Crystal, Space group, Case, Functional, Remark, Result, expt.
Sn2GaO, R3m, -, vdW-DF3-opt1, -, DOS near E_F (about ±0.2 eV) 0.381 states/eV per atom; average band velocity magnitude at E_F 8.081 10⁵ m/s, -
B1 MgTe, -, (111)-plane biaxial strain: +4.5%, PET-OMat-S+D3(BJ) (machine-learned potential), -, strain-induced change in total energy 31.77 meV atom⁻¹; mean biaxial stress (tension positive) 4.084 GPa, -
AgInAt4, I-4, (001)-plane biaxial strain: +0.8%, HSE06 hybrid DFT, -, calculated minimum direct band gap 2.177 eV, -
wurtzite BN, -, -, PET-OMat-S (machine-learned potential), -, atomic volume 6.0 Å^3/atom, BN (F-43m): volume 5.91 Å³/atom (diffraction)
ScMgPt2Al, I-4m2, -, r²SCAN+SOC, -, DOS near E_F (about ±0.2 eV) 0.500 states/eV per atom, -
InAu2Bi, Pm, pressure: 2 GPa, HSE06 hybrid DFT, doubtful: it relaxed to a cell whose proportions differ from the given one's by over 8%, atomic volume 22.3 Å^3/atom, -
ordered Ta0.5Nb0.5Cr2, I-4m2, -, DFT (PBEsol), -, DOS near E_F (about ±0.4 eV) 1.091 states/eV per atom; highest Γ-point phonon frequency of the simulation cell 418.9 1/cm; ΔE_mix vs. Fd-3m TaCr2 and Fd-3m NbCr2 -0.044 meV atom⁻¹, -
Pb3Sn3SeS5, Cm, "+1.5% equibiaxial strain in (100), other strain components zero", r2SCAN meta-GGA, without LO-TO splitting, highest optical phonon frequency at Γ 235 1/cm, -
In4NAs3, R3m, -, HSE06 hybrid DFT, -, DOS near E_F (about ±0.2 eV) 0.057 states/eV per atom, -
zinc-blende BeS, F-43m, -0.5% biaxial strain in the (111) plane, WC, -, calculated minimum direct band gap 5.498 eV, -
Cd3TiRh4, P4/mmm, -, HSE06 hybrid DFT, without LO-TO splitting, highest optical phonon frequency at Γ 239 1/cm, -
AgNiP, P4/nmm, -, HSE06 hybrid DFT, -, DOS near E_F (about ±0.2 eV) 0.539 states/eV per atom, -
HfPtAuCu, I-4m2, -, PET-MAD-S 1.6 (machine-learned potential), -, E_f -0.63 eV per atom, -
Pb3SeTe2, Immm, -, PET-OMat-S (machine-learned potential), -, E_f -0.46 eV per atom, -
zinc-blende MgSe, -, (001)-plane biaxial strain: +1.6%, PBEsol on HSE06 bands+SOC, -, "electron mobility (directional average, 300 K) 312.6 cm² V⁻¹ s⁻¹; mean μ_e in the strained plane at 300 K 313.4 cm² V⁻¹ s⁻¹; electron mobility μ_e normal to the strain plane at 300 K 311.0 cm² V⁻¹ s⁻¹; hole mobility μ_h at 300 K (averaged over directions) 19.41 cm² V⁻¹ s⁻¹; average hole mobility in the strained plane at 300 K 16.46 cm² V⁻¹ s⁻¹; μ_h (300 K, perpendicular to the strained plane) 25.30 cm² V⁻¹ s⁻¹", -
Cd5HgTe6, P3m1, -, Stillinger-Weber (force field), -, Voigt–Reuss–Hill shear modulus 18.94 GPa; Young's modulus E in the Hill approximation 49.48 GPa; single-crystal elastic constant C11 69.26 GPa; single-crystal elastic constant C12 30.87 GPa; single-crystal elastic constant C13 27.60 GPa; single-crystal elastic constant C33 72.44 GPa, -